First-principles data

Within HSE06, IrVO4 (Pnc2) is found to have a calculated band gap of 0.41 eV. Experimentally, ZnSc2S4 (Fd-3m) has a band gap of 2.1 eV (powder, 300 K, optical). Within G0W0 from r²SCAN, ZnSc2S4 thiospinel (start: r²SCAN) is found to have a least direct gap by G0W0 from r2SCAN of 2.07 eV and an excess of the least direct gap over the band gap by G0W0 from r2SCAN of 0.00 eV. Within r²SCAN+U, Rb2FeCrF6 (I4/mmm) is found to have a calculated band gap of 2.39 eV. La5Cr3Tc3O18 (P3) was studied in r2SCAN, where its density equals 6.66 g/cm³, its energy above competing phases equals 15 meV/atom and its cohesive energy equals 6.27 eV/atom. Within PBE, Rb3YH6 (P21/c) is found to have a formation energy of -0.25 eV/atom. antifluorite Ca2Si was studied in diffusion Monte Carlo on cohesion (with LDA's fixed nodes, against r²SCAN+rVV10), where its correction by diffusion Monte Carlo to the cohesive energy equals -0.37 eV per atom. Within HSE06, Nowotny–Juza LiMgAs is found to have a volume of 19.5 Å³/atom. Within r²SCAN+U, MgCoFe4O8 (C2/m) is found to have a volume of 10.5 Å³/atom.